Calculated properties

Within r²SCAN+rVV10, AsIrO5 [C2/m, monoclinic] is found to have a volume of 13 Å³ per atom. Within r2SCAN meta-GGA, Ga2SiN3 [I-4m2] is found to have a volume of 11 Å³ per atom. Within r2SCAN meta-GGA, AcAgAlNbO6 [R3, rhombohedral] is found to have a bulk modulus of 196 GPa. Co3MnSe4 [Pmn21, orthorhombic] was studied in r²SCAN+rVV10, where its energy of formation equals -0.4 eV per atom. CsSi [I41/acd, tetragonal] was studied in r2SCAN meta-GGA, where its volume equals 38 Å³ per atom. As measured, CsSi (P-43n) has a volume of 38.53 Å³/atom (293 K, diffraction). Within r2SCAN meta-GGA, Sr7V8O24 [Pm-3m] is found to have a density of 5.26 g/cm³, an energy above competing phases of 51 meV/atom and a cohesive energy of 6.00 eV/atom. GaTaO4 [I41/a] was studied in HSE06 hybrid DFT, where its computed band gap equals 4.9 eV. Experimentally, GaTaO4 (P2/c) has a band gap of 4.61 eV (powder, diffuse reflectance). Within r²SCAN+rVV10, BeGaP3Si [R3m, rhombohedral] is found to have an energy of formation of -0.3 eV per atom. CGa5 [P-6m2, hexagonal] was studied in r2SCAN meta-GGA, where its net moment equals 0.0 μB per atom. Within r²SCAN+DMFT at 600 K with a fixed double counting, paramagnetic, Ba2CoCu2N2 [Cmce, orthorhombic] (double counting: fixed, bands: r2scan, kelvin: 600) is found to have a paramagnet's gap by DMFT of 0.0 eV. Within r2SCAN meta-GGA, the (0 1 0) face of AuS2Tl [Cmcm, orthorhombic] is found to have a surface energy of 0.1 J/m². Ni2PtO4 [Cmmm] was studied in HSE06 hybrid DFT, where its mean altermagnetic splitting in HSE06 equals 0.098 eV. MgFe4O7 [C2/c] was studied in HSE06 hybrid DFT, where its largest atomic moment equals 3.76 μB, its magnetisation equals 0.00 T and its lead of parallel spins over the best other order equals -233 meV per magnetic atom. RhSb3Zn3 [Pm, monoclinic] (ISPIN = 1) was studied in r²SCAN+rVV10, where its energy of formation equals -0.1 eV per atom. RuB4 [P42/nmc] was studied in a learned potential, harmonic, on a structure that the potential relaxed and DFT didn't, where its lowest optical phonon at Γ (negative if imaginary) by a learned potential equals 231 cm⁻¹, its highest phonon at Γ without the LO shift by a learned potential equals 834 cm⁻¹, its lowest phonon among the waves that double the cell (negative if imaginary) by a learned potential equals 107 cm⁻¹, its most imaginary phonon (negative, or 0 if there is none) by a learned potential equals 0 cm⁻¹, its top of the phonon spectrum by a learned potential equals 834 cm⁻¹ and its mean phonon frequency by a learned potential equals 521 cm⁻¹. Within r²SCAN+rVV10, CrInS5Zn2 [P63/mmc, hexagonal] (remark: the magnetic order is undecided) is found to have a largest atomic moment of 2.71 μB, a magnetisation of 0.19 T, a size of the spin polarisation at Fermi level of 100 % and a lead of parallel spins over the best other order of 0.0 meV per magnetic atom. Within HSE06 hybrid DFT, BiKO6ReTi [R3m, rhombohedral] is found to have a largest atomic moment of 1.40 μB, a magnetisation of 0.00 T and a lead of parallel spins over the best other order of -70 meV per magnetic atom. Within r²SCAN+rVV10, the (0001) surface of α-Al2O3 [R-3c] is found to have a surface energy of 2.1 J/m². As measured, Al2O3 (R-3c) has a mean surface energy of 1 J/m² (from equilibrium with liquid nickel, sessile drop). Within HSE06 hybrid DFT, AlO3Y [Cmcm, orthorhombic] is found to have a computed least direct gap of 5.07 eV. Within r2SCAN meta-GGA, AuIrO4 [P-1, triclinic] is found to have a largest atomic moment of 0.62 μB, a magnetisation of 0.00 T and a lead of parallel spins over the best other order of -26 meV per magnetic atom. Within diffusion Monte Carlo on cohesion (with LDA's fixed nodes), AsF5 [P63/mmc, hexagonal] is found to have a cohesive energy by diffusion Monte Carlo of 3.45 eV per atom. Within r²SCAN+U, CrSiO3 [Fmmm] is found to have a computed least direct gap of 2.32 eV. Within r2SCAN meta-GGA, Pd5SeV [P4/mmm, tetragonal] is found to have a volume of 16 Å³ per atom. Within r²SCAN+rVV10, BiNbO4 [P2/c, monoclinic] is found to have a computed least direct gap of 2.53 eV. When BiNbO4 (P-1) is measured, the band gap is 3.36 eV (powder, diffuse reflectance). w-BN (compare: structure) was studied in DFT (PBEsol), where its volume in PBEsol equals 5.88 Å³ per atom and its formation energy in PBEsol equals -1.331 eV per atom. In the lab, it shows a formation enthalpy of -263.2 kJ/mol, or -1.364 eV/atom (powder, 298.15 K, fluorine bomb calorimetry). In the lab, BN (F-43m) shows a volume of 5.91 Å³/atom (diffraction). O8V5 [Pbca, orthorhombic] was studied in r²SCAN+U, where its volume equals 10 Å³ per atom. MnWO4 [I41md] was studied in r²SCAN+U, where its volume equals 12 Å³ per atom. As measured, MnWO4 (P2/c) has a volume of 11.50 Å³/atom (diffraction). ZnSn2SiO5 [P21/c] was studied in r²SCAN+rVV10, where its density equals 4.66 g/cm³, its energy above competing phases equals 85 meV/atom and its cohesive energy equals 5.04 eV/atom. Within r²SCAN+rVV10, GaSn2Sb [P-421m] is found to have a density of 5.63 g/cm³, an energy above competing phases of 21 meV/atom, a cohesive energy of 3.27 eV/atom and a states at Fermi level of 0.02 per eV per atom. Ca2SiO4 [Cm] was studied in r2SCAN meta-GGA, where its volume equals 13 Å³ per atom. In experiments on Ca2SiO4 (P21/c), the volume is 12.37 Å³/atom (diffraction). Within r²SCAN+rVV10, GeSSi [C2/c, monoclinic] is found to have a density of 3.29 g/cm³, an energy above competing phases of 55 meV/atom and a cohesive energy of 4.31 eV/atom. Mg4Mn3NiO8 [C222, orthorhombic] was studied in HSE06 hybrid DFT, where its computed band gap equals 3.5 eV.